Compound, Space group, System, observed, Functional, Volume [Å³/atom]
AlB2NSb2, P3m1, -, -, HSE06, 15.7
CrRh, Amm2, -, -, GGA-PBEsol, 12.5
CsBaHgBi, "F-43m, no. 216", -, -, optB88-vdW, 42.7
CoIn3, "P4_2/mnm, no. 136", "biaxial ε_∥ = +1.6%, (100) plane", unstrained CoIn3 (P42/mnm): volume = 20.70 Å³/atom (diffraction), GGA-PBEsol, 20.5
Dy2O3 (dysprosium(III) oxide), "P-3m1, no. 164", -, Dy2O3 (Ia-3): volume = 15.01 Å³/atom (diffraction), GAM, 14.5
TiTa4Fe5, "P4/mmm, no. 123", -, -, PET-OMat-S (machine-learned potential), 14.1
SrHOCl, "P6_3mc, no. 186", "biaxial ε_∥ = +1.5%, (11-20) plane", -, GGA-PBEsol, 18.4
LiAgCu4Ga2S8, "Amm2, no. 38", pressure: 10 GPa, -, GGA-PBEsol, 16.8
VSn2TaTe7Se, "Pm, no. 6", pressure: 8 GPa, -, r2SCAN+D3(BJ), 24.7
V3GeC, "Cmcm, no. 63", -, -, PET-OMAD-S (machine-learned potential), 11.7
BaMgPH, P4/nmm, -, -, SCAN+rVV10, 21.8
Li2SnTe3, "Cm, no. 8", Cm-ordered, -, r²SCAN, 32.3